LDA predicts that Ca2Co2AgAuGe4 (C222, orthorhombic) (remark: not the ground state; doubtful: it includes the strain energy of another functional's geometry) has an E_form of -0.35 eV per atom.
PBEsol gives CsHBrI (Pm, monoclinic) a low-frequency dielectric constant of 7.0.
mBEEF predicts that Ca6Pb2NF (Fm-3m, cubic) has a calculated band gap E_g of 0.37 eV.
MACE-MPA-0 (machine-learned potential) gives SrCuInS3 (Cmcm) a lowest zone-center optical phonon frequency (negative if imaginary) of 43.82 1/cm.
PBEsol predicts that BaHfF6 (barium hexafluorohafnate) (R-3m, rhombohedral) has a B_0 of 54 GPa.
HSE06 predicts that β-elemental tin (I41/amd, tetragonal) (-1% biaxial strain in the (110) plane) has a lowest zone-center optical phonon frequency (negative if imaginary) of 46.91 1/cm.
SCAN+rVV10 predicts that Pd3TeS5 (Cm, monoclinic) has a calculated band gap E_g of 0.00 eV.
PBEsol gives Ba2RuRhGe2 (P-4m2, tetragonal) (-0.5% uniaxial strain along [100]) a N(E) within ~0.2 eV of E_F of 0.597 states/eV per atom, a strain energy E_s of 0.200 meV per atom and a uniaxial stress (tension positive) of -0.481 GPa.
HSE06 gives Cd3Al2GaSb3Te3 (Cm, monoclinic) an E_form of -0.41 eV per atom.
PBEsol gives ScTe (scandium monotelluride) (P63/mmc, hexagonal) a N(E) within ~0.2 eV of E_F of 0.549 states/eV per atom.
When La2O3 (C-form, Ia-3) is measured, the optical gap is 5.6 eV (film, onset of strong absorption, UV absorption edge). HSE06 predicts that hexagonal lanthanum sesquioxide (P-3m1, trigonal) (-0.75% uniaxial strain along [1-100]) has a calculated lowest direct band-gap energy E_dir of 5.405 eV, a strain energy E_s of 0.275 meV per atom and a uniaxial stress (tension positive) of -0.638 GPa.
PET-OMAD-S (machine-learned potential) gives W2GeSi3 (P4/nmm) an E_form of -0.32 eV per atom.
r²SCAN+SOC predicts that L12 Pt3Cu has a mean atomic volume of 14.4 Å³ per atom.
Experiment gives In0.25Ga0.75As (alloy, F-43m) a band gap of 1.18 eV (film, strained on GaAs, optical measurement). HISS predicts that ordered In0.25Ga0.75As (R3m, rhombohedral) has a calculated lowest direct band-gap energy E_dir of 1.098 eV.
HSE06 predicts that RhCu4Al5 (P4/m, tetragonal) has a calculated band gap E_g of 0.00 eV.
optB88-vdW gives ordered Hf0.5Ti0.5Sn (P4/mmm, tetragonal) a mean atomic volume of 21.5 Å³ per atom.
r2SCAN predicts that LaPtO4 (P-1, triclinic) (on the lattice of LaNiO4) (remark: doubtful: the cells may be in different spin or electronic states, so their differences needn't come from the stated change) has a N(E) within ~0.2 eV of E_F of 0.703 states/eV per atom.
MN15 gives AgCd2AlSe4 (I-42m, tetragonal) a calculated lowest direct band-gap energy E_dir of 3.076 eV.
r2SCAN predicts that Hf3CN2 (I4/mmm, tetragonal) has a mean atomic volume of 11.8 Å³ per atom.
LDA predicts that Sn4PbSi3 (R3m, rhombohedral) has a lowest zone-center optical phonon frequency (negative if imaginary) of 32.86 1/cm.
HISS predicts that SmLa2O4Br (P4/mmm, tetragonal) has a calculated band gap E_g of 0.00 eV.
LDA predicts that In2Ga2S3Te (P3m1, trigonal) has an elastic modulus C33 of 40.07 GPa, an elastic modulus C44 of 9.63 GPa and a VRH Poisson's ratio of 0.269.
r2SCAN gives MnFeAuC (P2/m, monoclinic) a N(E) within ~0.4 eV of E_F of 0.493 states/eV per atom, a spin polarization near E_F of -53.66 %, an ω_max(Γ) of the simulation cell of 657.2 1/cm, a highest spin magnetic moment among all atomic sites of 2.742 Bohr magnetons and a ΔE_mix vs. R-3m Mn2AuC and R-3m Fe2AuC of 2.467 meV per atom.
Experiment gives unstrained WIr (Pmma) a volume of 14.78 Å³/atom (diffraction). SCAN predicts that B19 WIr (-0.75% biaxial strain in the (100) plane) has a mean atomic volume of 14.3 Å³ per atom.